| formula | symmetry | case | functional | remark | result | observed |
|---|---|---|---|---|---|---|
| MgZnSn₂O₆ | #146 | neutral Sn vacancy (site 1 of 2), 40-atom cell, from the pure elements | DFT (PBE) | doubtful: it includes the strain energy of another functional's geometry | formation energy 9.27 eV | - |
| HfPtS₄ | #10 | isolated sheet, 1 layer | DFT (PBEsol) | - | calculated band gap 0.76 eV | - |
| 2H-WTe₂ | #194 | isolated sheet, 2 layers | DFT (PBE) | - | calculated band gap 1.06 eV | WTe2 (6-layer polytype, Pmn21): band gap = 0.03 eV (film, doped, 2 layers, 10 K, ARPES) |
| HfSiC2 | P63mc | (11-20) surface, 8.4 Å film | HSE06@PBE | - | electron affinity 2.76 eV | - |
| 2H-SnS₂ | #164 | isolated sheet, 1 layer | PBE+D3(BJ) | - | hole mass (harmonic mean over directions) 0.478 m_e | - |
| rock-salt ZnO | Fm-3m | (001) surface, 10.7 Å film | HSE06@PBE | - | ionization energy 6.50 eV | ZnO (P63mc): ionisation energy = 7.82 eV (photothreshold) |
| Cd₂MnS₃ | #44 | - | DFT (PBEsol) | - | mean electron effective mass 0.07 m_e | - |
| (112̄0) Ca₂NH surface | #164 | 5.3 Å film | HSE06 hybrid DFT | - | electron affinity 1.69 eV | - |